Calculated properties

| crystal | space group | case | functional | remark | result | lab value |
|---|---|---|---|---|---|---|
| ordered Sn0.5Si0.5O2 | Cmmm | - | DFT-r2SCAN | - | shear modulus (VRH average) 141.4 GPa; Hill-averaged Young's modulus 359.2 GPa; ν (Hill average) 0.270; polycrystalline longitudinal elastic wave velocity v_l 8.721 km/s; aggregate shear-wave velocity V_S 4.894 km/s | - |
| GaInPSb | P3m1 | lattice fixed to that of InGaAsSb | DFT-PBE | - | shear modulus (VRH average) 27.72 GPa; Hill-averaged Young's modulus 66.98 GPa; elastic tensor component C11 78.89 GPa; elastic tensor component C12 22.53 GPa; elastic tensor component C13 12.16 GPa; elastic tensor component C33 92.63 GPa | - |
| Co2Th | P6/mmm | - | PET-OMat-S (machine-learned potential) | - | shear modulus (VRH average) 30.55 GPa; Hill-averaged Young's modulus 83.33 GPa; elastic tensor component C11 183.2 GPa; elastic tensor component C12 110.4 GPa; elastic tensor component C13 64.73 GPa; elastic tensor component C33 117.8 GPa | - |
| In | I4/mmm | - | PET-OMAD-S (machine-learned potential) | doubtful | shear modulus (VRH average) 5.57 GPa; Hill-averaged Young's modulus 16.00 GPa; elastic tensor component C11 55.03 GPa; elastic tensor component C12 28.60 GPa; elastic tensor component C13 41.49 GPa; elastic tensor component C33 45.71 GPa | shear modulus = 3.8 GPa (tetragonal), Young's modulus = 10.8 GPa (in tension), C11 = 44.5 GPa (single crystal, 293 K), C12 = 39.4 GPa (tetragonal, single crystal, 300 K, adiabatic), C13 = 40.5 GPa (single crystal, 293 K), C33 = 44.4 GPa (single crystal, 293 K) |
| Hf2Si8TiW | C222 | - | PET-OMAD-S (machine-learned potential) | - | shear modulus (VRH average) 108.0 GPa; Hill-averaged Young's modulus 262.1 GPa | - |
| Fe2KO4Sc | P4/mmm | - | PET-OMat-S (machine-learned potential) | - | shear modulus (VRH average) 31.63 GPa; Hill-averaged Young's modulus 82.80 GPa; elastic tensor component C11 237.0 GPa; elastic tensor component C12 114.0 GPa; elastic tensor component C13 15.26 GPa; elastic tensor component C33 63.98 GPa | - |
| ordered NaCl0.5Br0.5 | R-3m | lattice fixed to that of Ag2ClBr | DFT-PBEsol | - | shear modulus (VRH average) 17.33 GPa; Hill-averaged Young's modulus 45.03 GPa; elastic tensor component C11 59.63 GPa; elastic tensor component C12 22.45 GPa; elastic tensor component C13 30.47 GPa | - |
| CoMnOsSi | F-43m | - | MACE-MPA-0 (machine-learned potential) | - | shear modulus (VRH average) 98.50 GPa; Hill-averaged Young's modulus 256.9 GPa; elastic tensor component C11 311.6 GPa; elastic tensor component C12 172.3 GPa; elastic tensor component C44 124.3 GPa; ν (Hill average) 0.304 | - |
| t-tellurium | - | - | DFT-r2SCAN | - | shear modulus (VRH average) 11.37 GPa; Hill-averaged Young's modulus 27.70 GPa; elastic tensor component C11 20.75 GPa; elastic tensor component C12 5.41 GPa; elastic tensor component C13 16.90 GPa | shear modulus = 16.7 GPa (A8), Young's modulus = 41 GPa, C11 = 32.7 GPa (single crystal, 295 K, sound velocity), C12 = 9 GPa (single crystal, 293 K, ultrasonic), C13 = 24.9 GPa (trigonal, single crystal, constant electric field) |
| Ca2O3Zn | Immm | - | MACE-MPA-0 (machine-learned potential) | - | shear modulus (VRH average) 41.32 GPa; Hill-averaged Young's modulus 110.9 GPa | - |
| Hf2N2S | P63/mmc | - | PET-OMAD-S (machine-learned potential) | - | shear modulus (VRH average) 75.96 GPa; Hill-averaged Young's modulus 199.1 GPa; elastic tensor component C11 295.1 GPa; elastic tensor component C12 164.8 GPa; elastic tensor component C13 99.54 GPa; elastic tensor component C33 270.2 GPa | - |
| AgAu7In3Ni5 | Amm2 | - | MACE-MPA-0 (machine-learned potential) | - | shear modulus (VRH average) 15.82 GPa; Hill-averaged Young's modulus 45.39 GPa | - |
| α-quartz silicon dioxide | - | - | BKS (force field) | - | shear modulus (VRH average) 41.39 GPa; Hill-averaged Young's modulus 92.68 GPa; elastic tensor component C11 89.11 GPa; elastic tensor component C12 9.09 GPa; elastic tensor component C13 15.88 GPa; elastic tensor component C33 108.1 GPa | shear modulus = 44.1 GPa (single crystal, Hill average of measured single-crystal constants), Young's modulus = 76 GPa (quartz, single crystal, whisker, tensile along whisker axis), C11 = 86.05 GPa (α-quartz, single crystal, 298 K, constant electric field), C12 = 6.98 GPa (α-quartz, single crystal), C13 = 11.91 GPa (quartz, trigonal, single crystal, 298 K), C33 = 105.7 GPa (quartz, single crystal) |
| rock-salt TiN | Fm-3m | - | MACE-MPA-0 (machine-learned potential) | - | shear modulus (VRH average) 163.9 GPa; Hill-averaged Young's modulus 401.4 GPa; elastic tensor component C11 542.7 GPa; elastic tensor component C12 92.25 GPa; elastic tensor component C44 132.3 GPa | shear modulus = 176.2 GPa, Young's modulus = 440 GPa, C11 = 625 GPa (cubic), C12 = 165 GPa (cubic), C44 = 170 GPa (cubic) |
| Sc4Al3N7 | Immm | - | MACE-MPA-0 (machine-learned potential) | - | shear modulus (VRH average) 139.1 GPa; Hill-averaged Young's modulus 344.3 GPa | - |
| GaIn2P3 | I-4m2 | lattice fixed to that of In2GaAs3 | PET-OMat-S+D3(BJ) (machine-learned potential) | doubtful: a control may not isolate what it is meant to, or may not be quite as described | shear modulus (VRH average) 33.09 GPa; Hill-averaged Young's modulus 76.29 GPa; elastic tensor component C11 84.91 GPa; elastic tensor component C12 3.12 GPa; elastic tensor component C13 21.01 GPa; elastic tensor component C33 69.45 GPa | - |
| As2Ga2InN | P3m1 | - | SevenNet-l3i5 (machine-learned potential) | - | shear modulus (VRH average) 11.87 GPa; Hill-averaged Young's modulus 33.52 GPa; elastic tensor component C11 68.23 GPa; elastic tensor component C12 55.92 GPa; elastic tensor component C13 48.67 GPa; elastic tensor component C33 149.8 GPa | - |
| ClO4PSb4 | C2/m | - | SevenNet-l3i5 (machine-learned potential) | - | shear modulus (VRH average) 25.11 GPa; Hill-averaged Young's modulus 62.93 GPa | - |
| C6Hf3NbTa2 | C2/m | - | PET-MAD-S 1.6 (machine-learned potential) | - | shear modulus (VRH average) 161.9 GPa; Hill-averaged Young's modulus 397.4 GPa | - |
| Cd3Se2Te4Zn3 | P3m1 | - | Stillinger-Weber (force field) | - | shear modulus (VRH average) 21.22 GPa; Hill-averaged Young's modulus 55.72 GPa; elastic tensor component C11 81.49 GPa; elastic tensor component C12 35.95 GPa; elastic tensor component C13 32.62 GPa; elastic tensor component C33 81.14 GPa | - |
| Cd2MgTe3 | P3m1 | - | PET-OMat-S (machine-learned potential) | - | shear modulus (VRH average) 12.37 GPa; Hill-averaged Young's modulus 33.23 GPa; elastic tensor component C11 55.76 GPa; elastic tensor component C12 27.43 GPa; elastic tensor component C13 23.37 GPa; elastic tensor component C33 57.37 GPa | - |
| AgTl4 | Im-3m | 2 GPa | MACE-MPA-0 (machine-learned potential) | - | shear modulus (VRH average) 6.71 GPa; Hill-averaged Young's modulus 18.87 GPa; elastic tensor component C11 47.78 GPa; elastic tensor component C12 26.03 GPa; elastic tensor component C44 4.81 GPa; ν (Hill average) 0.406 | - |
| CSi3Sn4 | Pm | - | PET-OMAD-S (machine-learned potential) | - | shear modulus (VRH average) 29.49 GPa; Hill-averaged Young's modulus 75.78 GPa | - |
| CoCu | P-3m1 | - | PET-OMat-S (machine-learned potential) | - | shear modulus (VRH average) 66.82 GPa; Hill-averaged Young's modulus 176.6 GPa; elastic tensor component C11 274.1 GPa; elastic tensor component C12 135.8 GPa; elastic tensor component C13 93.61 GPa; elastic tensor component C33 292.1 GPa | - |